rutile-type ZrO2(100), d_slab = 12.3 Å
functional: DFT (r2SCAN)
E_vac − E_VBM: 7.9 eV

MgCd3HgTe5(100) (space group Imm2), d_slab = 9.4 Å
functional: DFT (PBE)
E_vac − E_VBM: 5.3 eV

baddeleyite-type TiO2 (space group P21/c), (001) surface, 12.3 Å film
functional: DFT (PBE)
E_vac − E_VBM: 7.6 eV
measured: TiO2 (P42/mnm): ionisation energy = 7.36 eV (single crystal, (001) face, photoelectron spectroscopy)

CuInSSe(11-20) (space group R3m), d_slab = 4.0 Å
functional: DFT (PBE)
E_vac − E_VBM: 5.5 eV

GaP, (110) thin film, roughly 12 Å in thickness, outermost P sites occupied by Sb
functional: HSE06@PBE
E_vac − E_VBM: 4.4 eV

Mg2SnBr6 (space group C2/m), nanosheet, 1 monolayer
functional: PBE+D3(BJ)
E_vac − E_VBM: 6.3 eV

GeSb2S2Te2 (space group R3m), nanosheet, 1 monolayer
functional: rev-vdW-DF2
remark: doubtful
E_vac − E_VBM: 5.8 eV

MoSSe (space group P6_3mc), nanosheet, 2L
functional: DFT (LDA)
remark: doubtful
E_vac − E_VBM: 4.8 eV

HfSiC2(11-20) (space group P3m1), d_slab = 5.0 Å
functional: DFT (r2SCAN)
E_vac − E_VBM: 3.7 eV

wurtzite InN(10-10) (space group P6_3mc), d_slab = 9.2 Å
functional: DFT (PBE)
E_vac − E_VBM: 5.0 eV

orthorhombic GeSe, nanosheet, 2L
functional: DFT (LDA)
E_vac − E_VBM: 4.9 eV
measured: GeSe (orthorhombic layered, Pnma): ionisation energy = 5.48 eV (XPS)

LuScAlN3(010) (space group Imm2), d_slab = 9.0 Å
functional: DFT (PBE)
E_vac − E_VBM: 3.5 eV